[PBEsol] AgAlCl4 (P-42c) (remark: without LO-TO splitting): top zone-centre optical mode = 497 1/cm
[PBE] Sr2PdO3 (Immm), +2.4% biaxial strain in the (001) plane (remark: without LO-TO splitting): top zone-centre optical mode = 533 1/cm
[SevenNet-l3i5 (machine-learned potential)] Ge2NBr, freestanding sheet, using the Ge2NI cell parameters (remark: without LO-TO splitting): top zone-centre optical mode = 512 1/cm
[PET-OMat-S (machine-learned potential)] Fe2CO (R-3m) (remark: without LO-TO splitting): top zone-centre optical mode = 330 1/cm
[PET-OMat-S (machine-learned potential)] CuMn2BiSe4 (Cm) (remark: without LO-TO splitting): top zone-centre optical mode = 210 1/cm
[PBEsol] NiB (P6_3/mmc) (remark: without LO-TO splitting): top zone-centre optical mode = 1017 1/cm
[SevenNet-l3i5 (machine-learned potential)] KLiTe (P4/nmm), under biaxial strain of +1% in the (001) plane (remark: without LO-TO splitting): top zone-centre optical mode = 280 1/cm
[MEAM (force field)] SiC (R-3m), -1.6% uniaxial strain along [11-20] (remark: without LO-TO splitting): top zone-centre optical mode = 1548 1/cm [experiment: unstrained SiC (3C (zinc blende), F-43m): highest zone-centre phonon 797.5 cm⁻¹ (292 K, FTIR reflectance)]